DFT results

rev-vdW-DF2 run on Li₂In₂SiSe₆ (Cc) finished: cell volume per atom = 25.4 A^3/atom [observed: volume 25.07 Å³/atom (296 K, diffraction)]
DFT (r2SCAN) run on B2 MgAg (Pm-3m) finished: cell volume per atom = 17.9 A^3/atom [observed: volume 16.85 Å³/atom (diffraction)]
PBE+D3 run on inverse Heusler Fe₂CoGa finished: cell volume per atom = 11.4 A^3/atom [observed: Fe2CoGa (Fm-3m): volume 11.99 Å³/atom (diffraction)]
SCAN run on Zr5Ge3 (P63/mcm) finished: cell volume per atom = 19.7 A^3/atom
vdW-DF3-opt2 run on CdCl2-type NiCl2 (R-3m) finished: cell volume per atom = 19.2 A^3/atom [observed: volume 20.31 Å³/atom (diffraction)]
rev-vdW-DF2 run on Li₂Pd₃B (P4₃32) finished: cell volume per atom = 13.0 A^3/atom [observed: volume 12.83 Å³/atom (diffraction)]
optB88-vdW run on AlB2-type lutetium diboride finished: cell volume per atom = 11.2 A^3/atom [observed: volume 11.26 Å³/atom (diffraction)]
vdW-DF-cx run on PtHg2 (P4/mmm) finished: cell volume per atom = 22.0 A^3/atom [observed: volume 21.33 Å³/atom (diffraction)]